{"formula": "AlInCu2", "sg": "P2/m", "xc": "SevenNet-l3i5 (machine-learned potential)", "remark": "doubtful: it relaxed to a cell whose proportions differ from the given one's by over 8%", "lowest zone-center optical phonon frequency (negative if imaginary) [cm⁻¹]": -58.34}
{"formula": "beta-iron monoboride", "case": "-1% biaxial strain in the (001) plane", "xc": "PBE", "maximum first-shell bond length around boron [Å]": 1.784, "ε⊥ (normal to the (001) plane) [%]": 0.808}
{"formula": "monoclinic Al4GaInN6", "sg": "Cm", "case": "-1.6% biaxial strain in the (100) plane", "xc": "HSE06@PBE", "computed Eg^dir [eV]": 3.739}
{"formula": "Fe8Co7Ni", "sg": "P4/mmm", "case": "+1% biaxial strain in the (001) plane", "xc": "MACE-MPA-0 (machine-learned potential)", "mean atomic volume [Å³/atom]": 11.8}
{"formula": "spinel tritin tetranitride", "xc": "LDA", "remark": "doubtful", "direction-averaged hole mass mh (harmonic mean) [m_e]": 0.826}
{"formula": "monoclinic GeO6Zr2", "sg": "C2", "xc": "PBE", "remark": "doubtful", "direction-averaged hole mass mh (harmonic mean) [m_e]": 3.593}
{"formula": "orthorhombic ZrSiO4 (zirconium(IV) silicate)", "sg": "Cmmm", "case": "on the lattice of TiSiO4", "xc": "GW (G₀W₀@PBE)", "computed bandgap [eV]": 3.06, "experiment": "unstrained ZrSiO4 (I41/amd): band gap 7.1 eV (estimate from synchrotron-excited luminescence spectra)"}
{"formula": "orthorhombic Pb2ZrTiO6 (lead zirconate titanate 50/50)", "sg": "Pmm2", "xc": "PBE", "remark": "doubtful", "direction-averaged hole mass mh (harmonic mean) [m_e]": 0.576}
{"formula": "tetragonal Al2Ru", "sg": "I4/mmm", "xc": "PBE", "remark": "without LO-TO splitting", "highest phonon wavenumber at q = 0 (without LO–TO splitting) [cm⁻¹]": 439}
{"formula": "α-elemental tin", "xc": "WC", "VRH Poisson's ratio": 0.280, "Vickers hardness (empirical model) [GPa]": 3.291, "speed of sound (longitudinal, polycrystalline) [km/s]": 3.547, "vt (polycrystal) [km/s]": 1.962, "Debye temperature derived from elastic moduli [K]": 199.3, "experiment": "Debye temperature 210 K (gray); Sn (I41/amd): Vickers hardness 5 kgf/mm² (typical value), longitudinal speed of sound 3320 m/s (298 K, rolled), transverse speed of sound 1594 m/s (293 K); Sn (beta (white tin), I41/amd): Poisson's ratio 0.33"}
{"formula": "monoclinic GeSi", "sg": "P21/m", "case": "-1% biaxial strain in the (001) plane", "xc": "Tersoff (force field)", "mean atomic volume [Å³/atom]": 21.0}
{"formula": "K2CdSiSe4", "sg": "I-4", "case": "+1.5% uniaxial strain along [110], other dimensions held", "xc": "PET-OMAD-S (machine-learned potential)", "remark": "without LO-TO splitting", "highest phonon wavenumber at q = 0 (without LO–TO splitting) [cm⁻¹]": 403}
{"formula": "GaBN2", "sg": "P-62m", "case": "at 2 GPa", "xc": "GLLB-SC", "electron band mass [m_e]": 0.46}
{"formula": "BrNZn2", "case": "two-dimensional crystal", "xc": "WC", "remark": "doubtful", "conduction band minimum below the vacuum level [eV]": 3.76}
{"formula": "TlI (thallium monoiodide)", "case": "two-dimensional crystal, +4.5% biaxial strain in its plane", "xc": "PBEsol", "conduction band minimum below the vacuum level [eV]": 2.79}
{"formula": "monoclinic SSeW", "sg": "Cm", "case": "+0.8% biaxial strain in the (100) plane", "xc": "LDA", "computed bandgap [eV]": 0.73, "experiment": "SSeW (P3m1): optical gap 1.89 eV (film, 1 layer, 4 K, reflectance contrast and photoluminescence)"}
{"formula": "hexagonal SbTe4Y", "sg": "P-6m2", "case": "at 4.5 GPa", "xc": "r²SCAN", "electronic DOS in a window of about ±0.2 eV centered on the Fermi energy [states/eV per atom]": 0.569}
{"formula": "SrHfMo2P6", "sg": "Pma2", "case": "+1.5% biaxial strain in the (001) plane", "xc": "PBEsol", "cell length a [Å]": 5.819, "b [Å]": 5.175, "lattice parameter c [Å]": 11.72, "volumetric mass density [g/cm^3]": 6.059, "mean NN distance [Å]": 2.496, "smallest first-neighbour distance of strontium [Å]": 2.983}
{"formula": "3R-moly disulfide", "case": "+2.4% uniaxial strain along [11-20]", "xc": "PET-OMat-S+D3(BJ) (machine-learned potential)", "lowest zone-center optical phonon frequency (negative if imaginary) [cm⁻¹]": 279.9}
{"formula": "trigonal HgN2Si", "sg": "P3m1", "xc": "PBE", "computed bandgap [eV]": 0.00}
{"formula": "tetragonal BaO2SeSn", "sg": "P4/mmm", "xc": "PBE+D3(BJ)", "mean atomic volume [Å³/atom]": 19.6}
{"formula": "baddeleyite-type NbNO", "sg": "P21/c", "case": "-3% uniaxial strain along [001]", "xc": "PBE", "mean atomic volume [Å³/atom]": 10.6, "experiment": "unstrained NbNO (P21/c): volume 10.65 Å³/atom (diffraction)"}
{"formula": "tetragonal MgO4Zn3", "sg": "I-42m", "xc": "PBEsol", "mean atomic volume [Å³/atom]": 11.8}
{"formula": "tetragonal Mg3O4Zn", "sg": "P4/mmm", "xc": "RPBE+D3", "mean atomic volume [Å³/atom]": 9.7}